DFT results

* TiNi$_5$ (P6$_3$/mmc): r²SCAN+rVV10 E$_f$ -0.1 eV per atom
* SrMnO3 (R-3c), spins ferromagnetic: GGA-PBEsol E$_f$ -2.3 eV per atom
* Ca$_4$Ir$_2$Ni$_2$AlGa (C2): MACE-MPA-0 (machine-learned potential) E$_f$ -0.5 eV per atom
* LuFeSi (I4/mmm): GGA-PBEsol E$_f$ -0.7 eV per atom
* Mn$_4$Fe$_7$RhSi$_4$ (P$\bar{4}$3m): GGA-PBEsol E$_f$ -0.4 eV per atom
* MoNi$_2$Si$_2$ (I4/mmm): DFT-LDA (remark: doubtful: it includes the strain energy of another functional's geometry) E$_f$ -0.4 eV per atom
* MgGeO$_2$ (I4mm): DFT-LDA E$_f$ -2.0 eV per atom
* CaPdP (Pmc2$_1$): PET-OMat-S (machine-learned potential) E$_f$ -1.0 eV per atom
* ZrSn$_2$Te$_6$ (P$\bar{3}$m1): SG4 (remark: doubtful: it includes the strain energy of another functional's geometry) E$_f$ -0.3 eV per atom
* NbCo3Si5 (I-4m2): PET-OMat-S (machine-learned potential) E$_f$ -0.4 eV per atom
* Mg$_2$Zn$_2$S$_3$Se (R3m): r2SCAN meta-GGA E$_f$ -1.2 eV per atom
* LaAsSb (P4/nmm): TM E$_f$ -1.0 eV per atom
* Ca5Ga2N4 (Cmce): PET-OMat-S (machine-learned potential) E$_f$ -0.8 eV per atom
* La$_2$HfRh$_4$Si$_3$ (P$\bar{4}$m2): r2SCAN meta-GGA E$_f$ -1.1 eV per atom
* Sr$_2$CdBi$_2$ (Cmc2$_1$): GGA-PBEsol E$_f$ -0.7 eV per atom
* ZrTi$_2$SnS$_8$ (P3m1): r2SCAN meta-GGA (remark: doubtful: it includes the strain energy of another functional's geometry) E$_f$ -1.3 eV per atom
* ordered ScTe$_{0.5}$S$_{0.5}$ (R3m): GGA-PBEsol E$_f$ -1.6 eV per atom
* FePt (R$\bar{3}$m): PET-OMat-S (machine-learned potential) E$_f$ -0.1 eV per atom; vs expt.: FePt (P4/mmm): formation enthalpy -45.9 kJ/mol (give or take 0.02)
* LaIrGe$_2$ (Cmcm): DFT-LDA (remark: doubtful: it includes the strain energy of another functional's geometry) E$_f$ -0.8 eV per atom
* C$_{26}$H$_{12}$Se$_8$ (P$\bar{1}$): r²SCAN+D3(BJ) E$_f$ 0.2 eV per atom
* WNi$_7$ (P$\bar{6}$m2): vdW-DF (remark: doubtful: it includes the strain energy of another functional's geometry) E$_f$ 0.0 eV per atom
* WAlO$_4$ (Cm): vdW-DF2 (remark: doubtful: it includes the strain energy of another functional's geometry) E$_f$ -2.7 eV per atom
* BaSrPb2Se4 (P2/m): GGA-PBEsol E$_f$ -1.3 eV per atom
* Hf$_3$N$_4$ (C2/m): BLYP (remark: doubtful: it includes the strain energy of another functional's geometry) E$_f$ -1.7 eV per atom
* NaCaIrH$_6$ (P4/nmm): DFT-LDA E$_f$ -0.7 eV per atom
* Sc$_6$GeTe$_3$Se$_2$ (C2/m): HSE06 hybrid DFT E$_f$ -1.4 eV per atom
* Os$_4$Pd$_5$ (I4/mmm): AM05 (remark: doubtful: it includes the strain energy of another functional's geometry) E$_f$ 0.2 eV per atom
* RbKCsP (P6$_3$mc): GGA-PBEsol E$_f$ -0.2 eV per atom
* PtMn$_8$ (I4/mmm): GAM (remark: doubtful: it includes the strain energy of another functional's geometry) E$_f$ 0.5 eV per atom
* Ag$_3$CuTl$_4$Te$_8$ (P$\bar{4}$): r2SCAN meta-GGA E$_f$ -0.2 eV per atom
* MgCd2S2Se (I4mm): PET-OMAD-S (machine-learned potential) E$_f$ -0.8 eV per atom
* Ga$_3$Al$_2$N$_2$Sb$_3$ (Cm): GGA-PBEsol E$_f$ -0.1 eV per atom